When Ruddlesden–Popper KLaTiO4 (+1.6% equibiaxial strain in (001), other strain components zero) is calculated with HSE06, the calculated bandgap is 4.01 eV. Experimentally, unstrained KLaTiO4 (P4/nmm) has a band gap of 4.09 eV (powder).